- C2 Sb1 Ta1 (No. 160): PBE+D3(BJ) calculated Eg^dir 1.477 eV
- MnPd2Sb (manganese palladium antimonide) (No. 123), ferromagnetically ordered: rSCAN net magnetic moment μ 1.1 μB per atom; vs expt.: MnPd2Sb (L21): saturation moment per atom = 1.1 μB (spontaneous magnetisation at 4.2 or 5 K)
- Ti (Fm-3m), at 2 GPa: DFT (r2SCAN) cell volume per atom 17 A^3/atom; vs expt.: Ti (P63/mmc) at ambient pressure: volume = 17.66 Å³/atom (diffraction)
- VMoSi4 (vanadium molybdenum silicide) (No. 65): PET-OMat-S (machine-learned potential) cell volume per atom 13 A^3/atom
- Cu2 O1 Se1 (No. 166): revPBE (remark: without LO-TO splitting) ω_max(Γ) 278 cm^-1
- ordered Cd0.5Hg0.5S (No. 156): HSE06+D3(BJ) calculated band-gap energy 1.2 eV
- Ag1 Ga1 O1 S1 (No. 156), pressurized to 5 GPa: DFT (PBE) (remark: doubtful) average band velocity magnitude at EF 2.905 10⁵ m/s
- Sr2CrAl3O8 (strontium chromium aluminum oxide) (No. 4): PBE+U E_form -3.2 eV atom⁻¹